1. Ru2GeSi [P4/mmm], (110) surface, 8.3 Å film: r2SCAN average DOS within approximately ±0.2 eV of the Fermi level 0.386 states/eV per atom
2. InBP2 [R3m, No. 160]: WC (remark: doubtful) average DOS within approximately ±0.2 eV of the Fermi level 0.081 states/eV per atom
3. HfSnSe2Te2 [Pm, No. 6]: PBE+D3(BJ) mean spacing of neighbouring layers 6.452 Å
4. L12 Fe3Ni [Pm-3m, No. 221]: PBE E_f 0.05 eV per atom
5. L12 TiZn3 [Pm-3m], (111) surface, 11.1 Å film: MS2 (remark: doubtful: it includes the strain energy of another functional's geometry) surface formation energy 1.70 J/m2
6. BiTeCl [P63mc, No. 186], neutral bismuth-on-tellurium antisite defect (BiTe), -1% biaxial strain in the (0001) plane of the ordered structure, 24-atom supercell, referenced to the pure elements: PET-OMat-S (machine-learned potential) (remark: doubtful: it includes the strain energy of another functional's geometry) formation enthalpy 1.20 eV
7. ordered K0.5Li0.5AuS (010) [Amm2, No. 38], 14.7 Å thick film: r2SCAN (remark: doubtful: the cells may differ in a second way, such as a distortion that only some of them made, so their differences needn't come from the stated change) conduction band minimum below the vacuum level 2.87 eV
8. ordered AlAs0.5Sb0.5 [Pmn21, No. 31]: PBE+D4 CBM effective mass 0.36 m_0
9. MgPbSeTe [R3m, No. 160], neutral lithium at an interstitial site (Li_i), 28-atom supercell, referenced to the pure elements: LDA (remark: doubtful: it includes the strain energy of another functional's geometry) formation enthalpy -0.46 eV
10. PbGe7 [P3m1, No. 156], neutral fluorine at an interstitial site (F_i), 32-site supercell, μ_Ge at the Ge-rich limit: PBEsol (remark: doubtful: it includes the strain energy of another functional's geometry) formation enthalpy -2.52 eV
11. ordered In0.5Ga0.5Te0.75Se0.25, atomically thin sheet: HSE06 (remark: doubtful) conduction band minimum below the vacuum level 3.46 eV
12. Ta2O5 [Cmmm], (010) surface, 6.6 Å film: r2SCAN ⟨dNN⟩ 1.927 Å, vertical distance between the film's topmost and bottommost nuclei 4.530 Å, shortest nearest-neighbor distance 1.881 Å
13. GaS [R-3m, No. 166], atomically thin sheet, thickness of 3 layers: LDA calculated Eg (direct) 1.646 eV; vs experiment: GaS (3-layer polytype, R-3m): band gap = 2.55 eV (film, room-temperature photoluminescence)
14. TiH2, (101) film, about 8 Å thick: PBEsol average DOS within approximately ±0.2 eV of the Fermi level 0.566 states/eV per atom
15. ordered NaBr0.5Cl0.5 [P4/mmm, No. 123]: PBEsol unit-cell parameter a 4.081 Å, lattice constant c 5.766 Å, ρ 2.789 g/cm3, ⟨dNN⟩ 2.883 Å, shortest nearest-neighbor distance 2.883 Å
16. LuAuSn (110) [F-43m, No. 216], 7.0 Å thick film: PET-MAD-S 1.6 (machine-learned potential) surface formation energy 1.36 J/m2
17. alpha-MoB (110), 6.6 Å thick film: LDA calculated band gap 0.00 eV; vs experiment: bulk MoB (α, I41/amd): band gap = 0 eV (metallic, no gap)
18. SrTiO3 [P63/mmc, No. 194], neutral vacancy on the strontium sublattice (VSr) (9-fold site), 30-atom supercell, referenced to the pure elements: PBE (remark: doubtful: it includes the strain energy of another functional's geometry) formation enthalpy 8.50 eV
19. Hf3S5Se [P3m1, No. 156], neutral hafnium self-interstitial (Hf_i), 36-atom supercell, referenced to the pure elements: PBE+D3(BJ) (remark: doubtful) formation enthalpy -1.51 eV
20. LaBiO3 [R3c], Pb substituting for Bi, 1 in 6: PBEsol substitution energy E_sub 1.22 eV
21. Zn2NCl (010) [Pna21, No. 33], 10.9 Å thick film: PBEsol ionization potential (IP) 6.30 eV
22. TaGe2 (0001) [P6222, No. 180], 4.5 Å thick film: PBEsol surface formation energy 1.82 J/m2
23. GeSi5 [P-3m1, No. 164], substitutional carbon impurity at the germanium site (CGe), 1-in-6 replacement: PBEsol (remark: doubtful: it includes the strain energy of another functional's geometry) substitution energy E_sub 1.03 eV
24. BaIn4Si3 [P4/mmm], neutral In vacancy, 32-atom cell: PBE average DOS within approximately ±0.4 eV of the Fermi level 0.500 states/eV per atom
25. Se [P3121, No. 152], sulfur on a lattice site (SSe), 1-in-27 replacement: PBE+D3(BJ) unit-cell parameter a 4.057 Å, lattice constant c 5.104 Å, average nearest-neighbor distance at the 2-coordinate dopant site 2.287 Å, per-atom volume change ΔV/V0 -0.222 %
26. ordered ZnSn0.5Ge0.5S3 [R3, No. 146]: PET-MAD-S 1.6+D3(BJ) (machine-learned potential) arithmetic mean of the Voigt and Reuss shear moduli 27.80 GPa, VRH-averaged elastic modulus E 75.69 GPa, ω_max(Γ) of the simulation cell 366.1 cm⁻¹
27. Hf2GeSiO8 [I-4m2], Ta substituting for Ge, 1 in 4: r2SCAN total magnetic moment per cell 1 Bohr magnetons, largest single-site spin moment (m_max) 0.250 Bohr magnetons
28. MnP-type CrP (001), 11.9 Å thick film: r2SCAN net spin moment 0.82 μB per atom
29. rhombohedral GeSe [R3m], (11-20) surface, 21.5 Å film: HSE06@PBE ionization potential (IP) 4.76 eV; vs experiment: GeSe (orthorhombic (GeS-type, Pnma)): ionisation energy = 5.47 eV (photoemission)
30. FeNiB [Ima2]: LDA net spin moment 0.59 μB per atom
31. ordered In0.5Al1.5O3 [R3, No. 146]: SCAN (remark: doubtful: it includes the strain energy of another functional's geometry) E_f -2.97 eV per atom
32. CsCl-type IrAl: LDA cell volume per atom 13.2 Å³ per atom